Calculated properties

Measurements on FePt (P4/mmm) find a net moment of 1.7 μB/atom. At the PBEsol level, L10 FePt (P4/mmm) shows a net magnetic moment μ of 1.60 μ_B/atom.